{"compound": "Na₃AlF₆", "space_group": "P2₁/c", "method": "r²SCAN+rVV10", "calculated bandgap energy [eV]": 8.08}
{"compound": "Cu₃HfTe₄", "space_group": "P2₁/m", "system": "element: Te", "method": "DFT (r2SCAN)", "average Te 3d5/2 screening shift [eV]": 0.49}
{"compound": "Y₂SnTe", "space_group": "P4/mmm", "method": "r²SCAN+rVV10", "net magnetization [μB/atom]": 0.00}
{"compound": "stannite-type Cu₂ZnGeS₄", "method": "DFT (r2SCAN)", "cell volume per atom [A^3/atom]": 18.6}
{"compound": "Al2BiP", "space_group": "I-42d", "method": "an optimally tuned hybrid (PBE-based, with a spin-orbit correction)", "calculated energy difference ΔEg between the smallest direct and fundamental band gaps using the optimally tuned (OT) hybrid [eV]": 0.00}
{"compound": "Fe₆CoGe", "space_group": "R-3m", "method": "DFT (r2SCAN)", "B0 [GPa]": 178}
{"compound": "LuZnAsO", "space_group": "P4/nmm", "method": "DFT (r2SCAN)", "max. principal κL (300 K, BTE, r2SCAN) [W/(m·K)]": 6.11, "r2SCAN isotope effect P = (κ_pure − κ_nat)/κ_nat on the lattice thermal conductivity at 300 K [%]": 0.46}
{"compound": "RhPd₃Sb₈", "space_group": "P2/m", "method": "r²SCAN+rVV10", "D_calc [g cm⁻³]": 8.32, "E_compound − E_competing phases [meV/atom]": 9, "cohesive energy [eV per atom]": 3.85, "density of states at the Fermi energy [per eV per atom]": 0.28}
{"compound": "thortveitite-type Cd2As2O7", "space_group": "C2/m", "method": "PBE0, of the electrons alone, at long wavelengths", "optical birefringence": 0.036, "optical refractive index": 1.781}
{"compound": "MgZnS₂", "space_group": "P-4m2", "method": "r²SCAN+rVV10", "heat of formation [eV per atom]": -1.30}
{"compound": "KPt4O8", "space_group": "C2/m", "method": "hybrid DFT (HSE06)", "net magnetization [μB/atom]": 0.00}
{"compound": "In3SbTe2", "space_group": "P-3m1", "method": "r²SCAN+rVV10", "cell volume per atom [A^3/atom]": 28.9}
{"compound": "MnIrBr₆", "space_group": "C2", "system": "(001) slab", "method": "DFT (r2SCAN)", "γ_surf [J/m2]": 0.03}
{"compound": "PbTi₃O₇", "space_group": "P2₁/m", "method": "r²SCANh", "ε(0)": 48.0}
{"compound": "cubic Sc₂O₃", "method": "r²SCAN0", "remark": "without LO-TO splitting", "maximum zone-center phonon frequency (no LO-TO splitting) [cm-1]": 691, "experiment": "highest zone-centre phonon = 669 cm⁻¹ (powder, Raman)"}
{"compound": "tetradymite-type Hf2PTe2", "space_group": "R-3m", "method": "r²SCAN+rVV10, from the optical spectrum", "plasma frequency of the conduction electrons [eV]": 3.87}
{"compound": "Ti₂AlGe₃", "space_group": "Pmmn", "method": "DFT (r2SCAN)", "net magnetization [μB/atom]": 0.00}
{"compound": "Al₃BN₄", "space_group": "Cm", "method": "DFT (r2SCAN)", "cell volume per atom [A^3/atom]": 9.3}
{"compound": "Cu₂MgIn₂S₅", "space_group": "C222₁", "system": "(011) slab", "method": "DFT (r2SCAN)", "VBM depth below vacuum [eV]": 5.25}
{"compound": "Hg2Nb2O7", "space_group": "Fd-3m", "method": "r²SCANh", "heat of formation [eV per atom]": -2.01}
{"compound": "NaLaTa₂O₇", "space_group": "I-4m2", "method": "hybrid DFT (HSE06)", "cell volume per atom [A^3/atom]": 14.7}
{"compound": "TlBaVO4", "space_group": "Pnma", "method": "r²SCAN, harmonic", "r2SCAN frequency of the lowest optical mode at Γ (negative values denote imaginary frequencies) [cm-1]": -21, "highest Γ-point phonon frequency without LO-TO splitting (r2SCAN) [cm-1]": 861, "lowest r2SCAN phonon frequency at zone-boundary points q = G/2 (negative if imaginary) [cm-1]": -9, "largest imaginary phonon frequency (r2SCAN, given as negative, 0 if none) [cm-1]": -21, "maximum phonon energy ħω_max (r²SCAN) [cm-1]": 879}
{"compound": "nitratine (NaNO₃)", "method": "r²SCAN's bands fitted to HSE06's (with spin-orbit coupling)", "band gap used in the calculation (HSE06 with spin-orbit coupling) [eV]": 5.17}
{"compound": "Li₄Nb₃TeO₁₂", "space_group": "P1", "method": "DFT (r2SCAN)", "cell volume per atom [A^3/atom]": 10.6}
{"compound": "CuCdF₄", "space_group": "I4/mcm", "method": "r²SCAN+U", "rigidity modulus [GPa]": 36, "Young modulus [GPa]": 98}
{"compound": "Sc₂MgN", "space_group": "Pmmn", "method": "r²SCAN, quasi-harmonic to first order", "average linear CTE at 300 K (r2SCAN) [×10⁻⁶ K⁻¹]": 10.25, "r2SCAN average linear TEC in the range 300–1000 K [×10⁻⁶ K⁻¹]": 11.4, "r2SCAN-calculated mean Grüneisen constant at 300 K": 1.15, "r2SCAN thermal pressure coefficient at 300 K [MPa/K]": 2.35}
{"compound": "SiTeS", "space_group": "P2₁/c", "method": "r²SCAN+D4", "lattice thermal conductivity along the a axis at 300 K from the Boltzmann transport equation with r2SCAN [W/(m·K)]": 1.28, "phonon thermal conductivity along b at 300 K from r²SCAN Boltzmann transport calculations [W/(m·K)]": 3.37, "lattice contribution to the c-axis thermal conductivity at 300 K from Boltzmann transport theory at the r2SCAN level [W/(m·K)]": 5.17, "r2SCAN BTE 4ph share of heat-carrying phonon scattering at T = 300 K [%]": 11.0, "cutoff MFP giving half of the total lattice thermal conductivity at 300 K by the BTE with the r2SCAN meta-GGA [nm]": 40.9, "isotopically pure average lattice thermal conductivity at 300 K (r2SCAN, BTE) [W/(m·K)]": 3.35}
{"compound": "ZrTe₄", "space_group": "P4/mcc", "method": "Boltzmann equation in r²SCAN", "remark": "without scattering by electrons; metallic, and in good metals electrons carry most of the heat; the lattice part leaves out scattering by electrons, so may be too high", "r²SCAN Wiedemann-Franz electronic thermal conductivity κel at 300 K [W/(m·K)]": 8.10, "r2SCAN Boltzmann-transport lattice thermal conductivity anisotropy (highest/lowest direction) at 300 K": 1.62, "worst-direction phonon thermal conductivity kph at 300 K (Boltzmann transport, r2SCAN) [W/(m·K)]": 3.29, "direction-averaged lattice contribution to the thermal conductivity at 300 K from Boltzmann transport theory at the r2SCAN level [W/(m·K)]": 3.97, "r²SCAN κl,avg at T = 300 K and grain size d = 50 nm [W/(m·K)]": 1.9}
{"compound": "NdPdBi₂", "space_group": "P4/nmm", "method": "Meep, on r²SCAN+rVV10", "ER of the wire-grid polarizer (WGP) at 193 nm [dB]": 18.3, "transmission of the wire grid at 193 nm [%]": 29}
{"compound": "MgAg₃Sn", "space_group": "P2₁/m", "method": "DFT (r2SCAN)", "√⟨v_F²⟩ [10⁵ m/s]": 8.93, "Drude plasma frequency for E ∥ a [eV]": 5.60, "b-axis plasma frequency [eV]": 5.82, "ωp (E ∥ c) [eV]": 4.51}
{"compound": "Sm2ScTaO7", "space_group": "Imma", "method": "hybrid DFT (HSE06)", "remark": "4f levels left out", "calculated direct gap Eg^dir [eV]": 4.94}
{"compound": "Sc₇Al₃", "space_group": "Cmmm", "method": "DFT (r2SCAN)", "rigidity modulus [GPa]": 45, "Young modulus [GPa]": 110}